Simulation summary

SevenNet-l3i5 (machine-learned potential) run on GeSi₂O₆ [C2], +0.8% biaxial strain in the (001) plane finished: V/N = 13.8 Å3/atom
DFT (LDA) run on LaYO3 [Cm], +2% biaxial strain in the (001) plane, other dimensions held finished: average nearest-neighbor distance = 2.280 angstrom, shortest O nearest-neighbour distance = 2.210 angstrom, largest O–ligand distance in the first coordination shell = 2.616 angstrom
DFT (LDA) run on NbSeS [P6̄m2] (remark: doubtful) finished: N(E) within ~0.4 eV of EF = 0.697 states/eV per atom
PET-OMat-S (machine-learned potential) run on InGaPAs [R3m], -0.5% biaxial strain in the (0001) plane (remark: without LO-TO splitting) finished: top zone-centre optical mode = 305 cm-1
MACE-MPA-0 (machine-learned potential) run on LuCo₄B [P6/mmm] finished: V/N = 12.1 Å3/atom
DFT (r2SCAN) run on ilmenite-type MgSiO₃, -3% biaxial strain in the (0001) plane finished: calculated energy gap = 7.70 eV [measured: unstrained MgSiO3 (enstatite, Pbca): band gap 8.8 eV (300 K, normal-incidence specular reflectance)]
DFT (PBE) run on Na₅AuO₂S [P4/mmm] finished: CBM effective mass = 0.47 m₀
DFT (r2SCAN) run on In₅AlP₆ [Cm], -1.5% uniaxial strain along [001] finished: largest Al–ligand distance in the first coordination shell = 2.425 angstrom, mean transverse strain ε_trans = 0.530 %
DFT (PBEsol) run on Sn₂SSe, atomically thin sheet finished: valence band maximum below the vacuum level = 4.43 eV
DFT (r2SCAN) run on ScInN₂ [P3m1], -1.5% biaxial strain in the (0001) plane finished: strain-induced change in total energy = 5.004 meV/atom, average in-plane stress (tensile positive) = -3.505 GPa
DFT (PBE) run on RbNaHI [P4mm] finished: V/N = 35.1 Å3/atom
DFT (PBE) run on FePt₂Au [P4/mmm] (remark: not the ground state) finished: N(E) within ~0.2 eV of EF = 0.912 states/eV per atom, Fermi velocity averaged over the Fermi surface = 3.115 10⁵ m/s, spin polarisation of the electronic states near the Fermi level = -65.69 %, highest spin moment of any atom = 3.293 μ_B
SevenNet-0 (machine-learned potential) run on NiSb₃ [Im3̄] finished: Hill shear modulus = 15.73 GPa, isotropic Young's modulus in the Voigt–Reuss–Hill (VRH) scheme = 44.13 GPa, elastic stiffness coefficient c11 = 106.0 GPa, elastic stiffness coefficient c12 = 60.73 GPa, elastic stiffness coefficient c44 = 12.29 GPa, Poisson's ratio (Voigt–Reuss–Hill average) = 0.403
DFT (PBE) run on TaNb3Bi4 [Pmm2], at 1.5 GPa finished: V/N = 23.0 Å3/atom
DFT (LDA) run on CoAg [R3̄m] finished: ΔEf = 0.50 eV per atom
SevenNet-l3i5+D3(BJ) (machine-learned potential) run on CdHgSe2 [P-4m2], +0.5% biaxial strain in the (001) plane finished: lowest zone-center optical phonon frequency (negative if imaginary) = 24.09 cm-1
DFT (PBE) run on MoS₂, atomically thin sheet, +1.6% uniaxial strain in its plane, at right angles to a shortest lattice vector finished: lowest zone-center optical phonon frequency (negative if imaginary) = 272.7 cm-1
DFT (PBEsol) run on LaLuO3 [R-3c] finished: ΔEf = -3.53 eV per atom
DFT (PBEsol) run on zircon-type ScPO4 [I41/amd], +1% biaxial strain in the (001) plane (remark: doubtful) finished: CBM effective mass = 4.13 m₀
vdW-DF run on Rb2SiF6 [Fm-3m], +0.5% uniaxial strain along [111] finished: calculated energy gap = 7.16 eV
PET-OMat-S (machine-learned potential) run on B2 AuCd (remark: without LO-TO splitting) finished: top zone-centre optical mode = 109 cm-1
PET-OMat-S (machine-learned potential) run on MoC2 [P6222] finished: V/N = 8.8 Å3/atom
PET-OMat-S (machine-learned potential) run on VSnS₄ [Cmmm], at 1.5 GPa finished: V/N = 20.6 Å3/atom
DFT (PBE) run on antiperovskite Ca3SnO [Pm-3m] finished: length of lattice vector a = 4.849 angstrom, density = 3.714 g/cm³, average nearest-neighbor distance = 2.625 angstrom, shortest O nearest-neighbour distance = 2.424 angstrom, largest O–ligand distance in the first coordination shell = 2.424 angstrom [measured: a = 4.83 Å (cubic antiperovskite)]